Simulation summary

When ScTaO4 (I-4m2) is calculated with HSE06, the calculated VBM–CBM gap is 4.26 eV. When FeNiB2 (I41md) is calculated with r2SCAN, the magnetic moment per atom is 0.00 Bohr magnetons per atom. When Cs3Co2O5 (C2/m) is calculated with r2SCAN+U, the maximum magnetic moment on an individual atom is 2.76 μB, the μ_0M_s is 0.00 T and the magnetic energy difference ΔE = E_other − EFM (lowest-energy other order) is -126 meV per magnetic atom. When Zn2Al2TaN5 (Cc) is calculated with r2SCAN, the average volume per atom is 11.6 A^3/atom. We ran r2SCAN on Sr2CaBN3 (P4/mmm) and found that its heat of formation is -1.14 eV per atom. When LaScSe3 (Pnma) is calculated with HSE06, the magnetic moment per atom is 0.00 Bohr magnetons per atom. Measurements on Mg3Sb2 (P-3m1) find a volume of 26.18 Å³/atom (diffraction). When Mg3Sb2 (P-3m1) is calculated with PBE, the average volume per atom is 26.6 A^3/atom. We ran r2SCAN+rVV10 on KMn2Cd2As3 (R3m) and found that its mass density is 5.16 g/cm^3, its energy relative to competing phases is 35 meV per atom and its cohesion energy is 2.87 eV per atom. We ran r2SCAN on Eu2(OH)F3 (Pmn21) and found that its heat of formation is -3.30 eV per atom. When LiScPtCd (F-43m) is calculated with r2SCAN, the mass density is 8.61 g/cm^3, the energy relative to competing phases is 102 meV per atom, the cohesion energy is 3.77 eV per atom and the total DOS at the Fermi energy is 0.93 per eV per atom. We ran r2SCAN on KSb(AsO4)2 (C2/m) and found that its heat of formation is -1.51 eV per atom. When orthorhombic Co2Si is calculated with PBE, the maximum magnetic moment on an individual atom is 0.43 μB, the μ_0M_s is 0.22 T, the Fermi-level spin polarization magnitude is 4 % and the magnetic energy difference ΔE = E_other − EFM (lowest-energy other order) is 5 meV per magnetic atom. When U4BeBN2 (R3m) is calculated with r2SCAN, the mass density is 14.20 g/cm^3, the energy relative to competing phases is 149 meV per atom, the cohesion energy is 5.92 eV per atom and the total DOS at the Fermi energy is 1.12 per eV per atom. We ran r2SCAN on MnNi6AlH (P4mm) and found that its average volume per atom is 10.1 A^3/atom. We ran an optimally tuned hybrid with spin-orbit coupling on GeSi2O6 (C2) and found that its calculated VBM–CBM gap is 8.90 eV. We ran PBE on Sc3Ti2GeSi2 (Cmcm) and found that its average volume per atom is 17.9 A^3/atom. When Sr2CuRuO6 (I4/m) is calculated with r2SCAN, the magnetic moment per atom is 0.00 Bohr magnetons per atom. We ran PBE on USbS (I4/mmm) and found that its average volume per atom is 23.4 A^3/atom. As measured, MnF2 (rutile, P42/mnm) has a band gap of 9.0 eV. We ran r2SCAN+U on MnF2 (Pa-3) and found that its calculated smallest direct gap is 3.55 eV. When Mn3Cr2O8 (C2/m) is calculated with r2SCAN, the magnetic moment per atom is 0.85 Bohr magnetons per atom. We ran r2SCAN+rVV10 on UGeTe (I4/mmm) and found that its heat of formation is -0.74 eV per atom. When Pd2TeO6 (P312) is calculated with r2SCAN, the magnetic moment per atom is 0.00 Bohr magnetons per atom. We ran r2SCAN+rVV10 on Ni2UO6 (P312) and found that its maximum magnetic moment on an individual atom is 1.38 μB, its μ_0M_s is 0.25 T and its magnetic energy difference ΔE = E_other − EFM (lowest-energy other order) is 20 meV per magnetic atom. When Zn3(SO4)2(TeO3) (P1) is calculated with DD-r2SCANH with spin-orbit coupling, the calculated VBM–CBM gap is 7.65 eV. When CsSbO2 (C2/c) is calculated with r2SCAN+rVV10, the average volume per atom is 23.1 A^3/atom. When Mn2NbN3 (Cc) is calculated with r2SCAN, the average volume per atom is 12.8 A^3/atom. We ran r2SCAN+D4 on Al2Si5O13 (C2) and found that its magnetic moment per atom is 0.00 Bohr magnetons per atom. When NaYCl4 (P2/c) is calculated with r2SCANh, the magnetic moment per atom is 0.00 Bohr magnetons per atom. We ran r2SCAN on Co5H (C2221) and found that its mass density is 8.92 g/cm^3, its cohesion energy is 4.28 eV per atom and its total DOS at the Fermi energy is 0.641 per eV per atom. We ran r2SCAN+U on Cs4NiO2Cl3 (P21/m) (remark: the magnetic order is undecided) and found that its maximum magnetic moment on an individual atom is 0.81 μB, its μ_0M_s is 0.03 T and its magnetic energy difference ΔE = E_other − EFM (lowest-energy other order) is 0.0 meV per magnetic atom. When NaAuS (Fddd) is calculated with r2SCAN+rVV10, the average volume per atom is 22.2 A^3/atom. We ran r2SCAN on GaCr3S6 (R3) and found that its heat of formation is -0.93 eV per atom.